[PBEsol] Al5As3Se3 (Pmm2), at 2 GPa: theoretical smallest direct gap = 1.025 eV
[HSE06] LaLuV2O8 (I-4m2): theoretical smallest direct gap = 4.495 eV
[SCAN+rVV10] B4As3N (P-43m): theoretical smallest direct gap = 0.780 eV
[r2SCAN+D3(BJ)] pyrite-type silica (Pa-3): theoretical smallest direct gap = 5.632 eV [experimental value: SiO2 (P42/mnm): optical gap = 8.75 eV (single crystal, 290 K, optical absorption threshold)]